Simulation summary

With r²SCAN, we obtain for LuNiSi2 in Cmcm, #63 a volume of 15 Å³ per atom.
Calculations on C14H12BrNO in P-1, #2 with r2SCAN+rVV10 yield a volume of 10 Å³ per atom.
Calculations on Mo2NbW in Fm-3m, #225 with r²SCAN yield a volume of 16 Å³ per atom.
With r²SCAN, we obtain for ClH4Rb in Pmmn, #59 a volume of 17 Å³ per atom.
With r²SCAN, we obtain for CaLa2MgNi in P4/mmm, #123 a volume of 31 Å³ per atom.
Calculations on O12P4W in C2/c, #15 with r2SCAN+U yield a volume of 13 Å³ per atom.
With r2SCAN+rVV10, we obtain for AmScSb in P4/nmm a volume of 27 Å³ per atom.
With r²SCAN, we obtain for Pr2Mo4O15 in P-1 a volume of 16 Å³ per atom.
Calculations on titanium pyrophosphate in C2/c, #15 with r²SCAN yield a volume of 11 Å³ per atom.
Calculations on Rb6Au2ICl3 in C2/m with r2SCAN+rVV10 yield a volume of 39 Å³ per atom.
With r2SCAN+rVV10, we obtain for Cd2I7Tl3 in Pbam, #55 a volume of 38 Å³ per atom.
Calculations on CrO4Ru in Cmmm, #65 with r2SCAN+U yield a volume of 10 Å³ per atom.
Measurements on C20H16Cl2O4S2 (P-1) find a volume of 10.71 Å³/atom (150 K, diffraction). With r2SCAN+rVV10, we obtain for C20H16Cl2O4S2 in P-1, #2 a volume of 10 Å³ per atom.
Calculations on LaTaN3 in C2/m with r²SCAN yield a volume of 15 Å³ per atom.
Calculations on Si2Sn2Y5 in Cmce, #64 with r²SCAN yield a volume of 26 Å³ per atom.
Calculations on LaPdAg in Pmma with r²SCAN yield a volume of 24 Å³ per atom.
Calculations on AuSn3Sb2 in Immm with r2SCAN+rVV10 yield a volume of 26 Å³ per atom.
Calculations on Ag9SrZn3 in C2/m, #12 with r²SCAN yield a volume of 18 Å³ per atom.
Calculations on CuMgZn in P-4m2, #115 with r²SCAN yield a volume of 15 Å³ per atom.
Experimentally, LaZn (Pm-3m) has a volume of 26.37 Å³/atom (diffraction). Calculations on B2 LaZn with r²SCAN yield a volume of 26 Å³ per atom.
Calculations on Pt2Sc3 in P-3m1, #164 with r²SCAN yield a volume of 20 Å³ per atom.
With r2SCAN+rVV10, we obtain for Ra3Te7Th in Imm2, #44 a volume of 40 Å³ per atom.
With r2SCAN+rVV10, we obtain for AgF5H in P-1, #2 a volume of 12 Å³ per atom.
With r²SCAN, we obtain for Ca2Cu2In in C2/c, #15 a volume of 22 Å³ per atom.
With r2SCAN+rVV10, we obtain for Br5ClTcTl2 in I4mm, #107 a volume of 29 Å³ per atom.
With r²SCAN, we obtain for CuRbS4Tb2 in Cmcm, #63 a volume of 24 Å³ per atom.
With r²SCAN, we obtain for Li14Mn2S9 in P-3, #147 a volume of 17 Å³ per atom.
With r²SCAN, we obtain for Al3CrV4 in Pmmm, #47 a volume of 14 Å³ per atom.
With r2SCAN+rVV10, we obtain for Fr2Pt3Te4 in Fmmm, #69 a volume of 34 Å³ per atom.
Calculations on FrRb3S2 in P-4m2, #115 with r2SCAN+rVV10 yield a volume of 40 Å³ per atom.
Calculations on CrNi5P in P4/mmm, #123 with r²SCAN yield a volume of 11 Å³ per atom.
With r²SCAN, we obtain for ScCoC2 in Amm2 a volume of 10 Å³ per atom.